In the lab, Ba2ScTaO6 (Fm-3m) shows a band gap of 4.66 eV (powder, diffuse reflectance). When double perovskite Ba2ScTaO6 (space group Fm-3m) is calculated with DFT-LDA, the calculated E_gap is 3.07 eV.
When manganese monoxide (space group Cmc2_1) is calculated with vdW-DF-cx, the magnetic moment is 0.00 μ_B/atom.
When HfZrSi (space group P6_3/mmc) is calculated with r2SCAN meta-GGA, the density of states N(E) averaged over approximately EF ± 0.2 eV is 0.308 states/eV per atom, the ħω_p (directional average) is 2.473 eV, the unscreened plasma energy in the basal plane is 1.826 eV, the intraband plasma energy for polarisation parallel to the c axis is 3.417 eV, the direction-averaged ρλ is 35.58 10⁻¹⁶ Ω m² and the bulk resistivity × MFP, basal plane is 57.24 10⁻¹⁶ Ω m².
When Be2C3 (space group Pnnm) (+1.2% uniaxial strain along [010]) is calculated with PET-OMAD-S (machine-learned potential), the cell volume per atom is 8.0 Å³ per atom.
We ran DFT (PBEsol) on Sr2NiCuAs2 (space group P-6m2) and found that its density of states N(E) averaged over approximately EF ± 0.2 eV is 0.472 states/eV per atom, its G_Hill is 41.32 GPa, its aggregate Young's modulus Y (VRH) is 103.7 GPa, its C11 is 150.0 GPa, its C12 is 59.84 GPa and its C13 is 34.71 GPa.
We ran WC on B20 chromium monosilicide and found that its density of states N(E) averaged over approximately EF ± 0.2 eV is 1.034 states/eV per atom.
We ran HSE06 hybrid DFT on La3Tl3S3TeSe2 (space group Cm) and found that its calculated E_gap is 2.39 eV.
We ran r2SCAN meta-GGA on Ag2CdSnS2Se2 (space group Fmm2) and found that its electron effective mass m* is 0.08 m0.
When Rb2PdF2Br2 (space group Pmm2) (lattice parameters set to Rb2PdF2Cl2 values) is calculated with DFT (PBEsol) (remark: doubtful), the direction-averaged optical dielectric constant is 3.150 and the zero-frequency electronic refractive index (directional average) is 1.775.
When antiperovskite La3AlC is calculated with DFT (PBEsol), the ΔEf is -0.17 eV/atom.
When CsBaCO3F (space group P-6m2) is calculated with r2SCAN meta-GGA, the lowest q = 0 optical phonon frequency ν_opt (minus sign if imaginary) is 68.20 cm-1, the direction-averaged optical dielectric constant is 2.432, the zero-frequency electronic refractive index (directional average) is 1.560 and the extraordinary minus ordinary refractive index is -0.099.
When CsK2AgO2 (space group I4/mmm) is calculated with DFT (PBEsol), the lowest q = 0 optical phonon frequency ν_opt (minus sign if imaginary) is 58.00 cm-1, the κl,avg (300 K) is 1.109 W/(m K), the lattice thermal conductivity perpendicular to the c axis at 300 K is 1.054 W/(m K), the κL,c(300 K) is 1.217 W/(m K), the direction-averaged lattice contribution to the thermal conductivity at 300 K with every element isotopically pure is 1.112 W/(m K) and the direction-averaged optical dielectric constant is 3.743.
We ran SOGGA11 on W2NbSb (space group P4_2/mmc) and found that its cell volume per atom is 17.5 Å³ per atom.
As measured, LiNbO3 (R3c) has a band gap of 4.2 eV (trigonal, single crystal). We ran HSE06 hybrid DFT on ferroelectric LN (space group R3c) and found that its calculated E_gap is 5.13 eV.
We ran r2SCAN meta-GGA on Fe2CoIr6 (space group P-31m) ((0001) in-plane biaxial strain of +3%) and found that its cell volume per atom is 14.1 Å³ per atom.
We ran MACE-MPA-0 (machine-learned potential) on Ir2Rh3Al5 (space group P4/mmm) and found that its ΔEf is -1.05 eV/atom.
We ran MACE-MPA-0 (machine-learned potential) on MgZrCo4 (space group F-43m) and found that its bulk modulus is 143 GPa.
When LaYO2 (space group R-3m) (at 4.5 GPa) is calculated with GAM, the calculated E_gap is 0.00 eV.
When La2TeSeF2 (space group Amm2) is calculated with HSE06 hybrid DFT, the mass per unit volume is 6.370 g/cm^3, the avg. NN distance rNN is 2.726 angstrom and the average bond length from F to its 3 closest atoms is 2.449 angstrom.
When Sc3In2Ga (space group P4/mmm) is calculated with PET-MAD-S 1.6 (machine-learned potential), the cell volume per atom is 21.0 Å³ per atom.
We ran HSE06 hybrid DFT on Be2ZnCdTe4 (space group Pc) and found that its lowest q = 0 optical phonon frequency ν_opt (minus sign if imaginary) is 44.18 cm-1.
We ran HISS on Y2ZnIn (space group P4/mmm) and found that its lowest q = 0 optical phonon frequency ν_opt (minus sign if imaginary) is 107.0 cm-1.
When CoNiCuSn2 (space group P3m1) ((11-20) in-plane biaxial strain of +2%) is calculated with vdW-DF-cx, the density of states N(E) averaged over approximately EF ± 0.2 eV is 0.620 states/eV per atom, the elastic strain energy is 8.315 meV/atom and the avg. in-plane stress (+ = tension) is 3.929 GPa.
We ran r2SCAN+D3(BJ) on KGaAsH (space group P3m1) and found that its calculated E_gap is 1.62 eV.
When Nb4GeSiN2 (space group P-6m2) is calculated with HISS+SOC, the density of states N(E) averaged over approximately EF ± 0.2 eV is 0.371 states/eV per atom.
We ran rev-vdW-DF2 on TaNbSi2As2 (space group P4mm) and found that its density of states N(E) averaged over approximately EF ± 0.2 eV is 0.244 states/eV per atom.
In the lab, MgSe (F-43m) shows a band gap of 4.0 eV (zincblende). We ran PBE0 on zinc-blende magnesium selenide (space group F-43m) and found that its calculated Eg (direct) is 4.273 eV.
Experimentally, unstrained SrCO3 (Pnma) has a volume of 12.84 Å³/atom (diffraction). We ran DFT-LDA on strontium carbonate (space group R3m) (uniaxially strained by -1.5% along [0001]) and found that its cell volume per atom is 11.8 Å³ per atom.
We ran GW (G0W0 from HSE06) on HfPtS2Se2 (space group C2/m) and found that its calculated Eg (direct) is 1.673 eV.
We ran RPA@r2SCAN on AgLiZnTe2 (space group P3m1) and found that its ΔEf is -0.53 eV/atom.
When SrCaAl (space group P4/nmm) is calculated with r2SCAN meta-GGA (remark: without LO-TO splitting), the maximum zone-center phonon frequency (no LO-TO splitting) is 206 cm-1.
We ran r2SCAN meta-GGA on Mg4Zn3O7 (space group I4/mmm) (remark: doubtful: two programs disagree under PBEsol) and found that its directionally averaged hole effective mass (harmonic mean) is 0.831 m0.